* PbHf(BO₃)₂ (space group R3̄, No. 148): DFT-HSE06 κ_lat (a axis, 300 K, HSE06 BTE) 2.48 W/m-K, b-axis lattice thermal conductivity at 300 K (HSE06, phonon BTE) 2.48 W/m-K, lattice part of the thermal conductivity parallel to c at 300 K (Boltzmann transport theory, HSE06 hybrid DFT) 1.53 W/m-K, cutoff MFP giving half of the total lattice thermal conductivity at 300 K by the BTE with the HSE06 hybrid functional 4.2 nm, isotopically pure mean κ_L at 300 K (HSE06, BTE) 2.23 W/m-K, four-phonon scattering rate normalized to the total rate for heat-carrying phonons at 300 K (BTE at the HSE06 level) 18.9 %
* Al₁₁O₁₅N (space group P1, No. 1): DFT-HSE06 κ_lat (a axis, 300 K, HSE06 BTE) 28.85 W/m-K, b-axis lattice thermal conductivity at 300 K (HSE06, phonon BTE) 28.63 W/m-K, lattice part of the thermal conductivity parallel to c at 300 K (Boltzmann transport theory, HSE06 hybrid DFT) 26.74 W/m-K, cutoff MFP giving half of the total lattice thermal conductivity at 300 K by the BTE with the HSE06 hybrid functional 136.9 nm, isotopically pure mean κ_L at 300 K (HSE06, BTE) 28.07 W/m-K, four-phonon scattering rate normalized to the total rate for heat-carrying phonons at 300 K (BTE at the HSE06 level) 2.2 %
* α-Hf₂O(PO₄)₂ (space group C2/m, No. 12): DFT-HSE06 κ_lat (a axis, 300 K, HSE06 BTE) 4.89 W/m-K, b-axis lattice thermal conductivity at 300 K (HSE06, phonon BTE) 10.20 W/m-K, lattice part of the thermal conductivity parallel to c at 300 K (Boltzmann transport theory, HSE06 hybrid DFT) 3.48 W/m-K, cutoff MFP giving half of the total lattice thermal conductivity at 300 K by the BTE with the HSE06 hybrid functional 45.4 nm, isotopically pure mean κ_L at 300 K (HSE06, BTE) 6.72 W/m-K, four-phonon scattering rate normalized to the total rate for heat-carrying phonons at 300 K (BTE at the HSE06 level) 13.1 %
* In2TiO5 (space group Pnma): DFT-HSE06 κ_lat (a axis, 300 K, HSE06 BTE) 5.04 W/m-K, b-axis lattice thermal conductivity at 300 K (HSE06, phonon BTE) 5.70 W/m-K, lattice part of the thermal conductivity parallel to c at 300 K (Boltzmann transport theory, HSE06 hybrid DFT) 4.12 W/m-K, cutoff MFP giving half of the total lattice thermal conductivity at 300 K by the BTE with the HSE06 hybrid functional 46.1 nm, isotopically pure mean κ_L at 300 K (HSE06, BTE) 4.97 W/m-K, four-phonon scattering rate normalized to the total rate for heat-carrying phonons at 300 K (BTE at the HSE06 level) 6.0 %
* PbZn₂SiN₄ (space group Pmn2₁, No. 31): DFT-HSE06 κ_lat (a axis, 300 K, HSE06 BTE) 32.62 W/m-K, b-axis lattice thermal conductivity at 300 K (HSE06, phonon BTE) 25.42 W/m-K, lattice part of the thermal conductivity parallel to c at 300 K (Boltzmann transport theory, HSE06 hybrid DFT) 30.64 W/m-K, cutoff MFP giving half of the total lattice thermal conductivity at 300 K by the BTE with the HSE06 hybrid functional 514.1 nm, isotopically pure mean κ_L at 300 K (HSE06, BTE) 30.22 W/m-K, four-phonon scattering rate normalized to the total rate for heat-carrying phonons at 300 K (BTE at the HSE06 level) 3.8 %
* Sr₅CaO₆ (space group C2/m, No. 12): DFT-HSE06 κ_lat (a axis, 300 K, HSE06 BTE) 6.32 W/m-K, b-axis lattice thermal conductivity at 300 K (HSE06, phonon BTE) 5.48 W/m-K, lattice part of the thermal conductivity parallel to c at 300 K (Boltzmann transport theory, HSE06 hybrid DFT) 6.06 W/m-K, cutoff MFP giving half of the total lattice thermal conductivity at 300 K by the BTE with the HSE06 hybrid functional 51.9 nm, isotopically pure mean κ_L at 300 K (HSE06, BTE) 5.85 W/m-K, four-phonon scattering rate normalized to the total rate for heat-carrying phonons at 300 K (BTE at the HSE06 level) 8.6 %
* ZnGe(SO₄)₃ (space group R3c, No. 161): DFT-HSE06 κ_lat (a axis, 300 K, HSE06 BTE) 1.18 W/m-K, b-axis lattice thermal conductivity at 300 K (HSE06, phonon BTE) 1.18 W/m-K, lattice part of the thermal conductivity parallel to c at 300 K (Boltzmann transport theory, HSE06 hybrid DFT) 1.76 W/m-K, cutoff MFP giving half of the total lattice thermal conductivity at 300 K by the BTE with the HSE06 hybrid functional 8.1 nm, isotopically pure mean κ_L at 300 K (HSE06, BTE) 1.38 W/m-K, four-phonon scattering rate normalized to the total rate for heat-carrying phonons at 300 K (BTE at the HSE06 level) 35.9 %
* Mg2VN3 (space group Cmc21): DFT-HSE06 κ_lat (a axis, 300 K, HSE06 BTE) 29.67 W/m-K, b-axis lattice thermal conductivity at 300 K (HSE06, phonon BTE) 35.36 W/m-K, lattice part of the thermal conductivity parallel to c at 300 K (Boltzmann transport theory, HSE06 hybrid DFT) 36.60 W/m-K, cutoff MFP giving half of the total lattice thermal conductivity at 300 K by the BTE with the HSE06 hybrid functional 86.5 nm, isotopically pure mean κ_L at 300 K (HSE06, BTE) 34.85 W/m-K, four-phonon scattering rate normalized to the total rate for heat-carrying phonons at 300 K (BTE at the HSE06 level) 3.1 %
* xenotime-type ScAsO₄: DFT-HSE06 κ_lat (a axis, 300 K, HSE06 BTE) 8.19 W/m-K, b-axis lattice thermal conductivity at 300 K (HSE06, phonon BTE) 8.19 W/m-K, lattice part of the thermal conductivity parallel to c at 300 K (Boltzmann transport theory, HSE06 hybrid DFT) 9.93 W/m-K, cutoff MFP giving half of the total lattice thermal conductivity at 300 K by the BTE with the HSE06 hybrid functional 21.8 nm, isotopically pure mean κ_L at 300 K (HSE06, BTE) 8.78 W/m-K, four-phonon scattering rate normalized to the total rate for heat-carrying phonons at 300 K (BTE at the HSE06 level) 7.0 %
* defect chalcopyrite ZnGa₂Se₄ (space group I4̄, No. 82): DFT-HSE06 κ_lat (a axis, 300 K, HSE06 BTE) 7.65 W/m-K, b-axis lattice thermal conductivity at 300 K (HSE06, phonon BTE) 7.65 W/m-K, lattice part of the thermal conductivity parallel to c at 300 K (Boltzmann transport theory, HSE06 hybrid DFT) 10.99 W/m-K, cutoff MFP giving half of the total lattice thermal conductivity at 300 K by the BTE with the HSE06 hybrid functional 118.4 nm, isotopically pure mean κ_L at 300 K (HSE06, BTE) 9.04 W/m-K, four-phonon scattering rate normalized to the total rate for heat-carrying phonons at 300 K (BTE at the HSE06 level) 7.8 %
* AgHg₂InS₄ (space group Cm, No. 8): DFT-HSE06 κ_lat (a axis, 300 K, HSE06 BTE) 0.54 W/m-K, b-axis lattice thermal conductivity at 300 K (HSE06, phonon BTE) 0.83 W/m-K, lattice part of the thermal conductivity parallel to c at 300 K (Boltzmann transport theory, HSE06 hybrid DFT) 0.46 W/m-K, cutoff MFP giving half of the total lattice thermal conductivity at 300 K by the BTE with the HSE06 hybrid functional 6.1 nm, isotopically pure mean κ_L at 300 K (HSE06, BTE) 0.62 W/m-K, four-phonon scattering rate normalized to the total rate for heat-carrying phonons at 300 K (BTE at the HSE06 level) 32.0 %
* wurtzite-derived orthorhombic ZnSnN₂ (space group Pna2₁, No. 33): DFT-HSE06 κ_lat (a axis, 300 K, HSE06 BTE) 45.68 W/m-K, b-axis lattice thermal conductivity at 300 K (HSE06, phonon BTE) 44.26 W/m-K, lattice part of the thermal conductivity parallel to c at 300 K (Boltzmann transport theory, HSE06 hybrid DFT) 47.87 W/m-K, cutoff MFP giving half of the total lattice thermal conductivity at 300 K by the BTE with the HSE06 hybrid functional 262.7 nm, isotopically pure mean κ_L at 300 K (HSE06, BTE) 52.87 W/m-K, four-phonon scattering rate normalized to the total rate for heat-carrying phonons at 300 K (BTE at the HSE06 level) 4.8 %
* ZrMoN2 (space group Pnma): DFT-HSE06 (remark: without scattering by electrons; metallic, and in good metals electrons carry most of the heat; the lattice part leaves out scattering by electrons, so may be too high) κ_lat (a axis, 300 K, HSE06 BTE) 6.06 W/m-K, b-axis lattice thermal conductivity at 300 K (HSE06, phonon BTE) 11.72 W/m-K, lattice part of the thermal conductivity parallel to c at 300 K (Boltzmann transport theory, HSE06 hybrid DFT) 6.18 W/m-K, isotopically pure mean κ_L at 300 K (HSE06, BTE) 8.45 W/m-K, lattice thermal conductivity along the most conductive direction at 300 K from the Boltzmann transport equation with HSE06 11.72 W/m-K
* spinel ZnGa2O4 (space group Fd-3m): DFT-HSE06 κ_lat (a axis, 300 K, HSE06 BTE) 23.29 W/m-K, b-axis lattice thermal conductivity at 300 K (HSE06, phonon BTE) 23.29 W/m-K, lattice part of the thermal conductivity parallel to c at 300 K (Boltzmann transport theory, HSE06 hybrid DFT) 23.29 W/m-K, cutoff MFP giving half of the total lattice thermal conductivity at 300 K by the BTE with the HSE06 hybrid functional 182.1 nm, isotopically pure mean κ_L at 300 K (HSE06, BTE) 23.66 W/m-K, four-phonon scattering rate normalized to the total rate for heat-carrying phonons at 300 K (BTE at the HSE06 level) 4.3 %; vs observed: thermal conductivity 22.1 W/(m K) (spinel, single crystal, 298 K), thermal conductivity 22.1 W/(m K) (single crystal, 295 K, laser flash diffusivity)
* chalcopyrite BeSiAs₂ (space group I4̄2d, No. 122): DFT-HSE06 κ_lat (a axis, 300 K, HSE06 BTE) 137.84 W/m-K, b-axis lattice thermal conductivity at 300 K (HSE06, phonon BTE) 137.84 W/m-K, lattice part of the thermal conductivity parallel to c at 300 K (Boltzmann transport theory, HSE06 hybrid DFT) 141.69 W/m-K, cutoff MFP giving half of the total lattice thermal conductivity at 300 K by the BTE with the HSE06 hybrid functional 441.1 nm, isotopically pure mean κ_L at 300 K (HSE06, BTE) 140.55 W/m-K, four-phonon scattering rate normalized to the total rate for heat-carrying phonons at 300 K (BTE at the HSE06 level) 14.0 %
* AlAs: DFT-HSE06 κ_lat (a axis, 300 K, HSE06 BTE) 98.08 W/m-K, b-axis lattice thermal conductivity at 300 K (HSE06, phonon BTE) 98.08 W/m-K, lattice part of the thermal conductivity parallel to c at 300 K (Boltzmann transport theory, HSE06 hybrid DFT) 98.08 W/m-K, cutoff MFP giving half of the total lattice thermal conductivity at 300 K by the BTE with the HSE06 hybrid functional 381.6 nm, isotopically pure mean κ_L at 300 K (HSE06, BTE) 98.08 W/m-K, four-phonon scattering rate normalized to the total rate for heat-carrying phonons at 300 K (BTE at the HSE06 level) 17.0 %; vs observed: thermal conductivity 91 W/(m K) (300 K, handbook value), thermal conductivity 84 W/(m K) (sphalerite, 300 K)
* AuInO₂ (space group P6₃/mmc, No. 194): DFT-HSE06 κ_lat (a axis, 300 K, HSE06 BTE) 20.27 W/m-K, b-axis lattice thermal conductivity at 300 K (HSE06, phonon BTE) 20.27 W/m-K, lattice part of the thermal conductivity parallel to c at 300 K (Boltzmann transport theory, HSE06 hybrid DFT) 41.82 W/m-K, cutoff MFP giving half of the total lattice thermal conductivity at 300 K by the BTE with the HSE06 hybrid functional 124.8 nm, isotopically pure mean κ_L at 300 K (HSE06, BTE) 27.50 W/m-K, four-phonon scattering rate normalized to the total rate for heat-carrying phonons at 300 K (BTE at the HSE06 level) 9.9 %
* Ca3WO6 (space group P21/c): DFT-HSE06 κ_lat (a axis, 300 K, HSE06 BTE) 2.22 W/m-K, b-axis lattice thermal conductivity at 300 K (HSE06, phonon BTE) 2.44 W/m-K, lattice part of the thermal conductivity parallel to c at 300 K (Boltzmann transport theory, HSE06 hybrid DFT) 2.27 W/m-K, cutoff MFP giving half of the total lattice thermal conductivity at 300 K by the BTE with the HSE06 hybrid functional 15.1 nm, isotopically pure mean κ_L at 300 K (HSE06, BTE) 2.34 W/m-K, four-phonon scattering rate normalized to the total rate for heat-carrying phonons at 300 K (BTE at the HSE06 level) 19.9 %
* La₄AuTe₃ (space group Cmmm, No. 65): DFT-HSE06 (remark: without scattering by electrons or spins, k-mesh untested; metallic, and in good metals electrons carry most of the heat; the lattice part leaves out scattering by electrons, so may be too high) κ_lat (a axis, 300 K, HSE06 BTE) 9.18 W/m-K, b-axis lattice thermal conductivity at 300 K (HSE06, phonon BTE) 9.13 W/m-K, lattice part of the thermal conductivity parallel to c at 300 K (Boltzmann transport theory, HSE06 hybrid DFT) 9.50 W/m-K, isotopically pure mean κ_L at 300 K (HSE06, BTE) 9.41 W/m-K, lattice thermal conductivity along the most conductive direction at 300 K from the Boltzmann transport equation with HSE06 9.50 W/m-K
* Mg(OH)F (space group Pnma): DFT-HSE06 κ_lat (a axis, 300 K, HSE06 BTE) 7.30 W/m-K, b-axis lattice thermal conductivity at 300 K (HSE06, phonon BTE) 12.90 W/m-K, lattice part of the thermal conductivity parallel to c at 300 K (Boltzmann transport theory, HSE06 hybrid DFT) 6.19 W/m-K, cutoff MFP giving half of the total lattice thermal conductivity at 300 K by the BTE with the HSE06 hybrid functional 14.1 nm, isotopically pure mean κ_L at 300 K (HSE06, BTE) 8.86 W/m-K, four-phonon scattering rate normalized to the total rate for heat-carrying phonons at 300 K (BTE at the HSE06 level) 16.8 %
* Mg₃TeO₆ (space group R3̄, No. 148): DFT-HSE06 κ_lat (a axis, 300 K, HSE06 BTE) 7.44 W/m-K, b-axis lattice thermal conductivity at 300 K (HSE06, phonon BTE) 7.44 W/m-K, lattice part of the thermal conductivity parallel to c at 300 K (Boltzmann transport theory, HSE06 hybrid DFT) 7.48 W/m-K, cutoff MFP giving half of the total lattice thermal conductivity at 300 K by the BTE with the HSE06 hybrid functional 37.0 nm, isotopically pure mean κ_L at 300 K (HSE06, BTE) 7.54 W/m-K, four-phonon scattering rate normalized to the total rate for heat-carrying phonons at 300 K (BTE at the HSE06 level) 7.0 %
* B3 ZnO: DFT-HSE06 κ_lat (a axis, 300 K, HSE06 BTE) 59.58 W/m-K, b-axis lattice thermal conductivity at 300 K (HSE06, phonon BTE) 59.58 W/m-K, lattice part of the thermal conductivity parallel to c at 300 K (Boltzmann transport theory, HSE06 hybrid DFT) 59.58 W/m-K, cutoff MFP giving half of the total lattice thermal conductivity at 300 K by the BTE with the HSE06 hybrid functional 149.6 nm, isotopically pure mean κ_L at 300 K (HSE06, BTE) 66.84 W/m-K, four-phonon scattering rate normalized to the total rate for heat-carrying phonons at 300 K (BTE at the HSE06 level) 11.6 %; vs observed: ZnO (P63mc): thermal conductivity 54 W/(m K) (single crystal, along c, 300 K); ZnO (wurtzite, P63mc): thermal conductivity 60 W/(m K) (in the basal plane)
* zircon-type ZrSiO₄: DFT-HSE06 κ_lat (a axis, 300 K, HSE06 BTE) 19.43 W/m-K, b-axis lattice thermal conductivity at 300 K (HSE06, phonon BTE) 19.43 W/m-K, lattice part of the thermal conductivity parallel to c at 300 K (Boltzmann transport theory, HSE06 hybrid DFT) 23.66 W/m-K, cutoff MFP giving half of the total lattice thermal conductivity at 300 K by the BTE with the HSE06 hybrid functional 49.0 nm, isotopically pure mean κ_L at 300 K (HSE06, BTE) 21.24 W/m-K, four-phonon scattering rate normalized to the total rate for heat-carrying phonons at 300 K (BTE at the HSE06 level) 3.8 %; vs observed: thermal conductivity 0.0401 W/(cm K), or 4.01 W/(m K) (zircon, single crystal, in the basal plane, 318.7 K, natural crystal with some impurity), thermal conductivity 4.05 W/(m K) (zircon, single crystal, along c, 311 K, natural mineral, high vacuum apparatus)
* CuPt-ordered Ga₀.₅Al₀.₅As: DFT-HSE06 κ_lat (a axis, 300 K, HSE06 BTE) 46.49 W/m-K, b-axis lattice thermal conductivity at 300 K (HSE06, phonon BTE) 46.49 W/m-K, lattice part of the thermal conductivity parallel to c at 300 K (Boltzmann transport theory, HSE06 hybrid DFT) 39.27 W/m-K, cutoff MFP giving half of the total lattice thermal conductivity at 300 K by the BTE with the HSE06 hybrid functional 212.3 nm, isotopically pure mean κ_L at 300 K (HSE06, BTE) 44.92 W/m-K, four-phonon scattering rate normalized to the total rate for heat-carrying phonons at 300 K (BTE at the HSE06 level) 9.8 %; vs observed: Ga0.5Al0.5As (alloy, F-43m): thermal conductivity 11 W/(m K) (alloy)
* wurtsalt ZnZrN₂ (space group P3m1, No. 156): DFT-HSE06 κ_lat (a axis, 300 K, HSE06 BTE) 9.47 W/m-K, b-axis lattice thermal conductivity at 300 K (HSE06, phonon BTE) 9.47 W/m-K, lattice part of the thermal conductivity parallel to c at 300 K (Boltzmann transport theory, HSE06 hybrid DFT) 8.87 W/m-K, cutoff MFP giving half of the total lattice thermal conductivity at 300 K by the BTE with the HSE06 hybrid functional 23.1 nm, isotopically pure mean κ_L at 300 K (HSE06, BTE) 9.49 W/m-K, four-phonon scattering rate normalized to the total rate for heat-carrying phonons at 300 K (BTE at the HSE06 level) 9.0 %
* Ca₂In₂S₅ (space group P3̄m1, No. 164): HSE06+D3 κ_lat (a axis, 300 K, HSE06 BTE) 11.10 W/m-K, b-axis lattice thermal conductivity at 300 K (HSE06, phonon BTE) 11.10 W/m-K, lattice part of the thermal conductivity parallel to c at 300 K (Boltzmann transport theory, HSE06 hybrid DFT) 2.18 W/m-K, four-phonon scattering rate normalized to the total rate for heat-carrying phonons at 300 K (BTE at the HSE06 level) 12.1 %, lattice thermal conductivity along the most conductive direction at 300 K from the Boltzmann transport equation with HSE06 11.10 W/m-K, cutoff MFP giving half of the total lattice thermal conductivity at 300 K by the BTE with the HSE06 hybrid functional 40.5 nm
* BaYCuS₃ (space group Cmcm, No. 63): DFT-HSE06 κ_lat (a axis, 300 K, HSE06 BTE) 3.59 W/m-K, b-axis lattice thermal conductivity at 300 K (HSE06, phonon BTE) 1.77 W/m-K, lattice part of the thermal conductivity parallel to c at 300 K (Boltzmann transport theory, HSE06 hybrid DFT) 1.98 W/m-K, cutoff MFP giving half of the total lattice thermal conductivity at 300 K by the BTE with the HSE06 hybrid functional 16.5 nm, isotopically pure mean κ_L at 300 K (HSE06, BTE) 2.46 W/m-K, four-phonon scattering rate normalized to the total rate for heat-carrying phonons at 300 K (BTE at the HSE06 level) 11.8 %
* CaV4O10 (space group Pmm2): DFT-HSE06 (remark: without scattering by spins) κ_lat (a axis, 300 K, HSE06 BTE) 6.45 W/m-K, b-axis lattice thermal conductivity at 300 K (HSE06, phonon BTE) 3.81 W/m-K, lattice part of the thermal conductivity parallel to c at 300 K (Boltzmann transport theory, HSE06 hybrid DFT) 1.47 W/m-K, isotopically pure mean κ_L at 300 K (HSE06, BTE) 3.92 W/m-K, lattice thermal conductivity along the most conductive direction at 300 K from the Boltzmann transport equation with HSE06 6.45 W/m-K
* SmAgO₂ (space group R3̄m, No. 166): DFT-HSE06 κ_lat (a axis, 300 K, HSE06 BTE) 13.81 W/m-K, b-axis lattice thermal conductivity at 300 K (HSE06, phonon BTE) 13.81 W/m-K, lattice part of the thermal conductivity parallel to c at 300 K (Boltzmann transport theory, HSE06 hybrid DFT) 19.79 W/m-K, cutoff MFP giving half of the total lattice thermal conductivity at 300 K by the BTE with the HSE06 hybrid functional 113.9 nm, isotopically pure mean κ_L at 300 K (HSE06, BTE) 16.40 W/m-K, four-phonon scattering rate normalized to the total rate for heat-carrying phonons at 300 K (BTE at the HSE06 level) 17.6 %
* YScSe3 (space group Cmcm): DFT-HSE06 κ_lat (a axis, 300 K, HSE06 BTE) 3.03 W/m-K, b-axis lattice thermal conductivity at 300 K (HSE06, phonon BTE) 1.63 W/m-K, lattice part of the thermal conductivity parallel to c at 300 K (Boltzmann transport theory, HSE06 hybrid DFT) 1.69 W/m-K, cutoff MFP giving half of the total lattice thermal conductivity at 300 K by the BTE with the HSE06 hybrid functional 5.3 nm, isotopically pure mean κ_L at 300 K (HSE06, BTE) 2.14 W/m-K, four-phonon scattering rate normalized to the total rate for heat-carrying phonons at 300 K (BTE at the HSE06 level) 13.0 %
* CN (space group Pnnm, No. 58): DFT-HSE06 κ_lat (a axis, 300 K, HSE06 BTE) 466.29 W/m-K, b-axis lattice thermal conductivity at 300 K (HSE06, phonon BTE) 397.58 W/m-K, lattice part of the thermal conductivity parallel to c at 300 K (Boltzmann transport theory, HSE06 hybrid DFT) 962.71 W/m-K, cutoff MFP giving half of the total lattice thermal conductivity at 300 K by the BTE with the HSE06 hybrid functional 493.1 nm, isotopically pure mean κ_L at 300 K (HSE06, BTE) 620.25 W/m-K, four-phonon scattering rate normalized to the total rate for heat-carrying phonons at 300 K (BTE at the HSE06 level) 0.7 %
* Li2SiO3 (space group Cmc21): DFT-HSE06 κ_lat (a axis, 300 K, HSE06 BTE) 9.68 W/m-K, b-axis lattice thermal conductivity at 300 K (HSE06, phonon BTE) 10.92 W/m-K, lattice part of the thermal conductivity parallel to c at 300 K (Boltzmann transport theory, HSE06 hybrid DFT) 14.15 W/m-K, cutoff MFP giving half of the total lattice thermal conductivity at 300 K by the BTE with the HSE06 hybrid functional 40.1 nm, isotopically pure mean κ_L at 300 K (HSE06, BTE) 11.73 W/m-K, four-phonon scattering rate normalized to the total rate for heat-carrying phonons at 300 K (BTE at the HSE06 level) 7.3 %